{"compound": "B2 cobalt aluminide", "space_group": "Pm-3m", "system": "+1% uniaxial strain parallel to [111]", "method": "EAM (force field)", "V/N [A^3/atom]": 11.0}
{"compound": "Se2 Te2 V1 W1", "space_group": "P3m1", "system": "keeping the NbWSe2Te2 lattice", "method": "r²SCAN", "total magnetic moment per atom [μ_B/atom]": 0.16}
{"compound": "Co1 Li1 Mn3 O8", "space_group": "R-3m", "method": "r²SCAN", "total magnetic moment per atom [μ_B/atom]": 0.69}
{"compound": "Mo1 Se4 W1", "space_group": "C2/m", "system": "-3% uniaxial strain parallel to [010]", "method": "GFN1-xTB (tight binding)", "V/N [A^3/atom]": 18.9}
{"compound": "Pt1 S4 Sn1", "space_group": "P2/m", "method": "PBE+D3(BJ)", "effective mass of electrons [m_e]": 0.54}
{"compound": "Cd1 Se4 Y2", "space_group": "Fd-3m", "system": "P = 1.5 GPa", "method": "PET-OMat-S (machine-learned potential)", "V/N [A^3/atom]": 28.6}
{"compound": "Mg5CuO6", "space_group": "Cm", "method": "SevenNet-0 (machine-learned potential)", "shear modulus (VRH average) [GPa]": 41.88, "E_VRH [GPa]": 112.7, "polycrystalline Poisson's ratio ν (Hill average)": 0.345, "longitudinal sound speed in the polycrystalline material [km s⁻¹]": 7.203, "polycrystalline transverse sound velocity [km s⁻¹]": 3.500, "Θ_D (elastic) [K]": 520.6}
{"compound": "KScHf2O6", "space_group": "Amm2", "system": "at 15 GPa", "method": "PET-MAD-S 1.6 (machine-learned potential)", "V/N [A^3/atom]": 12.6}
{"compound": "B1 Ga1 P2", "space_group": "R3m", "method": "PBEsol", "effective mass of electrons [m_e]": 0.32}
{"compound": "Ge3 O8 W1", "space_group": "C2", "system": "keeping the WSi3O8 lattice", "method": "PBE", "calculated energy gap [eV]": 0.70}
{"compound": "Al1 As1 B2 P2", "space_group": "P3m1", "system": "[0001] axis strained by +2.4%, remaining dimensions unchanged", "method": "PET-MAD-S 1.6 (machine-learned potential)", "lowest zone-centre optic mode frequency (negative when imaginary) [cm-1]": 113.8}
{"compound": "LiSbS2", "space_group": "I41/amd", "method": "PET-MAD-S 1.6 (machine-learned potential)", "formation energy [eV per atom]": -0.77}
{"compound": "TaMoC2", "space_group": "P4/mmm", "method": "MACE-MPA-0 (machine-learned potential)", "K_0 [GPa]": 383}
{"compound": "palladium selenite", "system": "nanosheet, under an in-plane biaxial strain of +1.5%", "method": "PBEsol", "electron affinity [eV]": 4.17}
{"compound": "PbZrO2Se", "space_group": "P4/mmm", "system": "on the lattice of BaZrO2Se", "method": "HSE06", "calculated min. direct gap [eV]": 1.926}
{"compound": "rutile magnesium fluoride", "space_group": "P42/mnm", "method": "PBEsol+D3", "directionally averaged hole effective mass (harmonic mean) [m_e]": 2.913}
{"compound": "Mn1 Os1 W1 Zr1", "space_group": "I-4m2", "method": "PBE", "total magnetic moment per atom [μ_B/atom]": 0.00}
{"compound": "Cd2 Cl3 Cs2 I3", "space_group": "P-4m2", "method": "PBE", "calculated min. direct gap [eV]": 0.755}
{"compound": "molybdenum monosulfide", "space_group": "P63/mmc", "method": "optB88-vdW", "formation energy [eV per atom]": -0.20}
{"compound": "InTe", "space_group": "C2/m", "method": "PET-OMat-S+D3(BJ) (machine-learned potential)", "K_0 [GPa]": 32, "experimental value": "InTe (I4/mcm): bulk modulus = 28.7 GPa (high-pressure diffraction)"}
{"compound": "Fe2PtPdNi4", "space_group": "Amm2", "system": "-1.5% uniaxial strain along [001], other dimensions held", "method": "PBEsol", "avg. NN distance r_NN [angstrom]": 2.464, "distance from iron to the closest atom in its first coordination shell [angstrom]": 2.445, "longest Fe bond length in the first coordination shell [angstrom]": 2.650}
{"compound": "La2 Nb1 O8 Ta1", "space_group": "P2", "method": "PBE0", "calculated min. direct gap [eV]": 6.040}
{"compound": "Se", "space_group": "C2/m", "system": "at 4.5 GPa", "method": "PBE", "remark": "doubtful", "electronic DOS in a window of about ±0.2 eV centered on the Fermi energy [states/eV per atom]": 0.164}
{"compound": "hexagonal lanthanum oxide", "space_group": "P-3m1", "system": "-1% uniaxial strain parallel to [0001]", "method": "r2SCAN+D3(BJ)", "effective mass of electrons [m_e]": 1.29}
{"compound": "H2 La1 O4 Y1", "space_group": "Pm", "method": "PBE", "directionally averaged hole effective mass (harmonic mean) [m_e]": 2.277}
{"compound": "Zr2TiNbN4", "space_group": "Pmmm", "method": "AM05", "calculated energy gap [eV]": 0.00}
{"compound": "TaNbCo4", "space_group": "F-43m", "method": "LDA", "total magnetic moment per atom [μ_B/atom]": 0.00}
{"compound": "molybdenum monoarsenide", "space_group": "I41md", "system": "keeping the TaAs lattice", "method": "r²SCAN", "remark": "without LO-TO splitting", "maximum zone-center phonon frequency (no LO-TO splitting) [cm-1]": 251}
{"compound": "lutetium tantalate", "space_group": "P-4m2", "method": "RPBE", "V/N [A^3/atom]": 11.5, "experimental value": "LuTaO4 (P2/c): volume = 11.92 Å³/atom (diffraction)"}
{"compound": "TiZrSe2Te2", "system": "sheet", "method": "MS2", "remark": "doubtful", "workfunction [eV]": 4.98}
{"compound": "Nb1 O1 Te1", "space_group": "Pmn21", "method": "PBE", "electronic DOS in a window of about ±0.2 eV centered on the Fermi energy [states/eV per atom]": 0.637}
{"compound": "barium oxide", "space_group": "P4/nmm", "system": "keeping the PbO lattice", "method": "LDA", "lowest zone-centre optic mode frequency (negative when imaginary) [cm-1]": 126.1}